Simulation summary

At the HSE06 level, AlS (R3m) shows a theoretical band gap of 2.23 eV.

According to PBEsol, Y3MgAl (Cmcm) has a shear modulus of 36 GPa and a Young's modulus of 87 GPa.

At the r²SCAN level, the (10-10) surface of Mg2Sn3O8 (P63mc) shows an ionization energy of 7.09 eV.

At the r²SCAN level, bismuth zinc oxyborate (Bi2ZnB2O7) (Pba2, #32) shows a static dielectric constant of 19.8. As measured, it has a static permittivity of 18.5 (orthorhombic, single crystal, 298 K, component eps22, constant stress).

At the PBEsol level, a (40-1)-oriented surface of In4SbS8 (Cm, #8) (alternative termination) shows a surface energy of 0.18 J/m2.

According to HSEsol, Bi3O2S3 (I4/mmm, #139) has a theoretical least direct gap of 0.77 eV, a density of 7.81 g/cm³ and an energy above competing phases of 38 meV/atom.

At the HSE06 level, MgMo2O4 (F-43m) shows a theoretical least direct gap of 2.84 eV, a theoretical band gap with spin-orbit coupling of 2.55 eV, a density of 6.05 g/cm³ and an energy above competing phases of 126 meV/atom.

At the r²SCAN level, calcium squarate (CaC4O4) (I4/mcm, #140) shows a formation energy of -1.23 eV/atom.

At the HSE06 level, Cs3Cu3P2 (R-3m, #166) shows a theoretical least direct gap of 2.04 eV.

At the r2SCAN+rVV10 level, Cu2FeI4 (I-42m, #121) shows a net magnetic moment of 0.00 μB/atom.

According to r²SCAN, Li3Pd4Sn11 (Amm2, #38) has a volume of 21.0 Å³/atom.

At the r²SCAN level, Ti3SiN (Cmcm, #63) shows a formation energy of -1.29 eV/atom.

At the r²SCAN level, BaZn2BeO4 (I-42m, #121) shows a density of 5.83 g/cm³, an energy above competing phases of 169 meV/atom and a cohesive energy of 4.61 eV/atom.

At the r2SCAN+U level, lithium cobalt silicate (Li2CoSiO4) (Pna2_1, #33) shows a theoretical band gap of 4.04 eV.

At the HSE06+D3 level, cadmium thiogallate (CdGa2S4) (I-4, #82) shows a volume of 21.8 Å³/atom. Experiment gives it a volume of 22.37 Å³/atom (diffraction).

According to r²SCAN, Sc3Zr2In3 (Immm) has a shear modulus of 44 GPa and a Young's modulus of 112 GPa.

According to r²SCAN, C15 HfCo2 has a shear modulus of 90 GPa and a Young's modulus of 232 GPa.

According to r2SCAN, Reuss's bound at 300 K, TaMo3Ga2C2 (P3m1, #156) has a Reuss bulk modulus at 300 K by r2SCAN of 193.4 GPa.

According to r²SCAN, CeIrGe3 (I4mm, #107) has a largest atomic moment of 0.97 μB, a magnetisation of 0.00 T, a size of the spin polarisation at Fermi level of 0.00 % and a lead of parallel spins over the best other order of -4 meV per magnetic atom. Experimentally, it has an ordered moment of 0.62 μB (for Ce, 1.5 K, powder neutron diffraction).

At the r2SCAN+DMFT at 600 K with a fixed double counting, paramagnetic, with an assumed rate for phonons level, Heusler Fe2MnSi (double counting: fixed, kelvin: 600) shows a paramagnet's resistivity at 600 K by DMFT of 191 μΩ cm.

At the HSE06 level, ZnHPO4·H2O (P-1, #2) shows a theoretical band gap of 6.42 eV.

At the r2SCAN+rVV10 level, CaZn2P2 (P-3m1, #164) shows a lattice thermal conductivity in its best direction at 300 K by the Boltzmann equation in r2SCAN of 7.99 W/(m K).

At the r2SCAN+rVV10 level, ScInTe2 (R-3m, #166) shows a density of 5.72 g/cm³, an energy above competing phases of 21 meV/atom, a cohesive energy of 3.96 eV/atom and a states at Fermi level of 0.13 per eV per atom.

At the r2SCAN+rVV10 level, a (110)-oriented surface of Bi2OF4 (C2/c, #15) shows an ionization energy of 7.26 eV.